Task: estimate the DFT-LDA result for MoIrSi in F-43m.
Answer: cell volume per atom 16.1 Å3/atom

Q: What does DFT-LDA give for cinnabar-phase mercuric selenide in P3₁21 (remark: doubtful)?
A: The density of states N(E) averaged over approximately EF ± 0.2 eV is 0.446 states/eV per atom.

Task: estimate the EAM (force field) result for CoNi₃Cu₈ in Pm-3m (-3.6% biaxial strain in the (110) plane).
Answer: energy relative to the unstrained structure -5.331 meV per atom and mean in-plane stress σ∥ (positive = tensile) -1.142 GPa

Task: estimate the GLLB-SC result for HfZrS₂Se₂ in P3m1 (+2.4% biaxial strain in the (0001) plane).
Answer: me* 0.71 m_0

Task: estimate the DFT (PBEsol) result for Fe₃NiB₄ in Imm2.
Answer: density of states N(E) averaged over approximately EF ± 0.2 eV 0.532 states/eV per atom, spin polarization near the Fermi level -54.71 % and largest on-site spin moment 1.347 μB

Task: estimate the DFT (PBEsol) result for Cs₂BaTiS₄ in P-3m1 (remark: doubtful: it includes the strain energy of another functional's geometry).
Answer: E_form -1.21 eV atom⁻¹

Task: estimate the WC result for Ni in Fm-3m.
Answer: density of states N(E) averaged over approximately EF ± 0.2 eV 1.613 states/eV per atom, average band velocity magnitude at EF 2.905 10⁵ m/s, spin polarization near the Fermi level -78.53 % and largest on-site spin moment 0.644 μB
Experiment gives it an ordered moment of 0.6 μB (for Ni, reduced to saturation at 0 K).

Q: What does DFT (PBE) give for Pd₆Ge₂Si in P-62m (+1.2% biaxial strain in the (0001) plane)?
A: The density of states N(E) averaged over approximately EF ± 0.2 eV is 0.257 states/eV per atom and the mean in-plane stress σ∥ (positive = tensile) is 1.847 GPa.

Q: What does PET-OMat-S (machine-learned potential) give for Cd₅S₃Se₂ in I-4m2?
A: The bulk modulus B0 is 50 GPa.

Q: What does RPBE give for L12 Fe₃Pd?
A: The net magnetization is 2.14 Bohr magnetons per atom.

Q: What does PBE+D3(BJ) give for WNbS4 in P-6m2?
A: The cell volume per atom is 18.0 Å3/atom.

Task: estimate the DFT-LDA result for ScVBr₆ in P-31m.
Answer: calculated energy band gap 0.00 eV

Q: What does r2SCAN meta-GGA give for Ta₃Ti₂C₅ in I4/mmm?
A: The density of states N(E) averaged over approximately EF ± 0.2 eV is 0.291 states/eV per atom.

Q: What does WC give for SrLuAl4Ge4 in P2/m?
A: The density of states N(E) averaged over approximately EF ± 0.2 eV is 0.207 states/eV per atom.

Q: What does r2SCAN meta-GGA give for InBi in Pmmn?
A: The E_form is 0.00 eV atom⁻¹.

Q: What does DFT (PBE) give for MgCdZn₂O₄ in Pm (+2.4% uniaxial strain along [010])?
A: The lattice constant a is 5.404 Å, the lattice parameter b is 3.441 Å, the lattice parameter c is 5.811 Å, the density is 5.094 g/cm3, the ⟨dNN⟩ is 2.023 Å and the shortest Mg–neighbor distance in the first coordination shell is 1.967 Å.

Task: estimate the DFT (PBE) result for ZrTiS₄ in P2₁2₁2.
Answer: energy difference ΔE with respect to the P4/nbm phase -119.1 meV per atom

Task: estimate the r2SCAN+rVV10 result for Sn₅Pb₄Si in R3m.
Answer: calculated energy band gap 0.00 eV

Q: What does r2SCAN+D3(BJ) give for Mg2PCl in R3m?
A: The cell volume per atom is 24.4 Å3/atom.

Q: What does DFT (PBEsol) give for VOF (vanadium(III) oxyfluoride) in P2₁/c?
A: The lattice constant a is 5.065 Å, the lattice parameter b is 4.837 Å, the lattice parameter c is 4.987 Å, the density is 4.769 g/cm3, the ⟨dNN⟩ is 2.012 Å and the β angle of the conventional unit cell is 101.6 degrees.
Experimentally, VOF (rutile, P42/mnm) has a density of 4.41 g/cm³ (X-ray density, X-ray cell).

Q: What does DFT (PBE) give for EuPd₂As₂ in P4/mmm?
A: The largest on-site spin moment is 6.743 μB.

Task: estimate the r2SCAN+D3(BJ) result for AlB₆N₇ in Fmm2 (at 4 GPa).
Answer: me* 0.48 m_0

Q: What does DFT (PBE) give for B2 MgAu in Pm-3m?
A: The density of states N(E) averaged over approximately EF ± 0.2 eV is 0.273 states/eV per atom and the average band velocity magnitude at EF is 13.04 10⁵ m/s.

Q: What does DFT (PBEsol) give for Li₂MnO₂F in Cc (-1% biaxial strain in the (001) plane)?
A: The largest on-site spin moment is 3.599 μB, the energy relative to the unstrained structure is 1.539 meV per atom and the mean in-plane stress σ∥ (positive = tensile) is -2.262 GPa.